DFT results

DFT (r2SCAN) gives LaNi4Ga [Cmmm] a La 5d orbital occupancy per atom of 2.5, an E_F-referenced center of mass of the occupied La 5d partial DOS of -2.85 eV, a La 4f orbital occupancy per atom of 0.2, an E_F-referenced center of mass of the occupied La 4f partial DOS of -1.84 eV, a Ni 3d orbital occupancy per atom of 8.9 and an E_F-referenced center of mass of the occupied Ni 3d partial DOS of -1.80 eV.

DFT (r2SCAN) predicts that Rb2Pd3US6 [Fmmm] has a U-projected spin moment magnitude from a calculation with spin-orbit coupling of 1.67 μB and a total spin magnetization with SOC of 1.89 μB per formula unit.

DFT (r2SCAN) gives Y2HfNbN4 [P2/m] a volume-normalised absorption cross-section of a small spherical particle in water over 400–700 nm of 42 μm²/μm³ and a volume-normalised absorption cross-section of a small spherical particle in water over 700–1350 nm of 5.1 μm²/μm³.

DFT (r2SCAN) predicts that Cu3Si [Pmmm] has a color coordinate L* of 85, an a* value of 0.00, a CIELAB b* of 3 and a chroma in the CIE L*a*b* colour space of 3.

DFT (r2SCAN) predicts that Ti3Pd12Al [P4/mmm] has a dip position in the reflection spectrum of 480 nm and a reflectance at the dip of 58 %.

DFT (r2SCAN) gives RhIrGa2 [P4/mmm] a formation energy from the elements of -0.58 eV/atom.

DFT (r2SCAN) predicts that Sr2Mg12Pt7 [P-6] has a ρλ product along the least favorable axis of 24.6 ×10⁻¹⁶ Ω m².

r2SCAN + spin-orbit coupling gives SrInAs [P3m1] a valence-band spin splitting of 42 meV and a conduction-band spin splitting of 27 meV.

hybrid DFT (HSE06) gives RaP3 [C2/m] a computed electronic band gap of 1.27 eV.

DFT (r2SCAN) gives Zr2NbAg [P4/mmm] a 11 component of the elastic stiffness tensor in Voigt notation of 146 GPa, a 12 component of the elastic stiffness tensor in Voigt notation of 121 GPa, a 13 component of the elastic stiffness tensor in Voigt notation of 93.5 GPa, a 33 component of the elastic stiffness tensor in Voigt notation of 123 GPa, a 44 component of the elastic stiffness tensor in Voigt notation of 57.1 GPa and a 66 component of the elastic stiffness tensor in Voigt notation of 37.8 GPa.

Experiment gives Cu11V6O26 (P-1) a band gap of 1.83 eV (film, spectroscopic ellipsometry). hybrid DFT (HSE06) predicts that fingerite (Cu11V6O26) has a computed electronic band gap of 3.19 eV.

DFT (r2SCAN) gives Ba4Pb2Zn4B14O31 [P1] a hole effective mass m_h* at 14° from the b* axis of 0.94 m0 and a valence-band hole effective mass at an angle of 11° to a of 5.9 m0.

DFT (r2SCAN) predicts that HfFeAl3 [Pnma] has a minimum Fe–Al interatomic distance of 2.36 angstrom and a minimum Hf–Fe interatomic distance of 2.79 angstrom.

DFT (r2SCAN) gives La2PtAl [Amm2] a density of electronic states at ε_F of 1.01 per eV per atom.

r2SCAN+rVV10 predicts that Li2CaPbBr6 [R3] has a minimum Li–Br interatomic distance of 2.65 angstrom, a minimum Ca–Br interatomic distance of 2.88 angstrom and a minimum Pb–Br interatomic distance of 3.00 angstrom.

DFT (r2SCAN) gives HfPdAu [C2/m] a zz component of the Pd electric-field-gradient tensor in its principal axis system of -6.39 ×10²¹ V/m², a η_Q(Pd) of 0.31, a size of the Pd NMR quadrupolar coupling C_Q of 102 MHz and a highest NQR transition frequency for Pd of 30.0 MHz.

DFT (r2SCAN) gives Mg6Rh5Bi [Immm] a formation energy from the elements of -0.42 eV/atom.

DFT (r2SCAN) predicts that Sc4AgAu2Zn [R-3m] has a formation energy from the elements of -0.61 eV/atom.

DFT (r2SCAN) predicts that hcp Pr has a Pr 5d orbital occupancy per atom of 2.2 and an E_F-referenced center of mass of the occupied Pr 5d partial DOS of -0.89 eV.

hybrid DFT (HSE06) gives FePtCu2 [I4/mmm] a computed electronic band gap of 0.00 eV.

DFT (r2SCAN) gives Sc6Ge2SbTe3 [C2/m] a size of the Sb NMR quadrupolar coupling C_Q of 15.3 MHz and a highest NQR transition frequency for Sb of 4.51 MHz.

r2SCAN shifted to the HSE06 gap gives Fr2Cu2F7 [C2/m] a refractive index extrapolated to infinite wavelength of 2.23, a high-frequency dielectric constant ε_∞ of 4.96, a long-wavelength birefringence of 1.449, a double refraction for 589 nm light of 1.555, a threshold energy for direct absorption of 1 per micrometer of 1.05 eV and a computed optical absorption onset relative to E_g of 0.06 eV.

DFT (r2SCAN) predicts that CrAu5 [Amm2] has a ħω_p of 5.13 eV, a root mean square (RMS) electron velocity on the Fermi surface of 7.81 ×10⁵ m/s, a ρ_0λ product of 15.4 ×10⁻¹⁶ Ω m², a plasma frequency along the direction where it is lowest of 4.72 eV, a maximum Drude plasma frequency of 5.61 eV and a product of bulk resistivity and mean free path (ρ_0λ) along the optimal axis of 13.9 ×10⁻¹⁶ Ω m².

r2SCAN+U gives RbCoAsF6 [P1] a minimum As–F interatomic distance of 1.76 angstrom, a minimum Co–F interatomic distance of 1.88 angstrom and a minimum Rb–F interatomic distance of 2.73 angstrom.

r2SCAN+rVV10 shifted to the HSE06 gap predicts that C14H10O6U [C2/m] has a refractive index extrapolated to infinite wavelength of 1.82, a high-frequency dielectric constant ε_∞ of 3.30, a refractive index n (λ = 589 nm) of 1.87, a long-wavelength birefringence of 0.322, a double refraction for 589 nm light of 0.377 and an Abbe no. of 20.

r2SCAN+U predicts that Rb3U3Ge2O13 [P-62c] has an electron effective mass in the ab plane of 8.5 m0 and an electron effective mass m_e* along the c direction of 6.5 m0.

DFT (r2SCAN) gives AgNiS4 [P2/c] a zz component of the Ag electric-field-gradient tensor in its principal axis system of -6.99 ×10²¹ V/m², a η_Q(Ag) of 0.54, a zz component of the Ni electric-field-gradient tensor in its principal axis system of -7.11 ×10²¹ V/m², a η_Q(Ni) of 0.31, a size of the Ni NMR quadrupolar coupling C_Q of 27.8 MHz and a highest NQR transition frequency for Ni of 14.1 MHz.

DFT (r2SCAN) predicts that HfTiB3 [Cmcm] has a mean Bader charge on hafnium atoms of 1.19 e, a mean Bader charge on titanium atoms of 1.54 e and a mean Bader charge on boron atoms of -0.91 e.

r2SCAN+rVV10 gives C6H16I4N2Pb [P21/c] a mean Bader charge on nitrogen atoms of -1.13 e, a mean Bader charge on hydrogen atoms of 0.22 e, a mean Bader charge on lead atoms of 1.02 e, a mean Bader charge on carbon atoms of 0.04 e and a mean Bader charge on iodine atoms of -0.61 e.

DFT (r2SCAN) predicts that Ti2MnFePt2Ga2 [P-4m2] has an unscreened free-carrier plasma energy ħω_p of 2.49 eV, a minimum unscreened plasma energy over polarizations of 2.43 eV, a ħω of the lowest plasmon of 15.27 eV, an opaque-surface solar absorptance α_sol of 47 %, a T_lum (film thickness 10 nm) of 21 % and a width of the energy range where the principal components of Re ε differ in sign of 0.00 eV.

DFT (r2SCAN) gives Mg5Pt6Ge [Cmmm] an imaginary part of the dielectric constant due to interband transitions at 0.5 eV of 40, an imaginary part of the dielectric constant due to interband transitions at 0.75 eV of 36, an imaginary part of the dielectric constant due to interband transitions at 1 eV of 30, an imaginary part of the dielectric constant due to interband transitions at 1.25 eV of 24, an imaginary part of the dielectric constant due to interband transitions at 1.5 eV of 19 and an imaginary part of the dielectric constant due to interband transitions at 2 eV of 15.

DFT (r2SCAN) gives Li2CdGeO4 [Pmn21] a 11 component of the elastic stiffness tensor in Voigt notation of 183 GPa, a 12 component of the elastic stiffness tensor in Voigt notation of 73.1 GPa, a 13 component of the elastic stiffness tensor in Voigt notation of 72.8 GPa, a 22 component of the elastic stiffness tensor in Voigt notation of 102 GPa, a 23 component of the elastic stiffness tensor in Voigt notation of 40.5 GPa and a 33 component of the elastic stiffness tensor in Voigt notation of 140 GPa.